First-principles data

compound, space group, functional, average volume per atom [Å3/atom], measured
cubic F2Sr, Fm-3m, r2SCAN-L, 16.2, volume = 16.26 Å³/atom (diffraction)
α-W, -, revPBE+D3, 15.6, volume = 15.85 Å³/atom (diffraction)
half-Heusler CoSbZr, -, MS2, 18.4, -
ZnS2, Pa-3, OFR2, 17.2, -
NaBa4Sb3O12, Im-3m, r2SCAN+D4, 14.2, "volume = 14.18 Å³/atom (298 K, diffraction)"
orthorhombic BaI2, Pnma, revPBE+D3, 41.2, volume = 42.18 Å³/atom (diffraction)
CdCl2-type NiCl2, R-3m, r2SCAN meta-GGA, 20.8, volume = 20.31 Å³/atom (diffraction)
monoclinic BiO12P3Pb3, Cc, SCAN, 14.7, -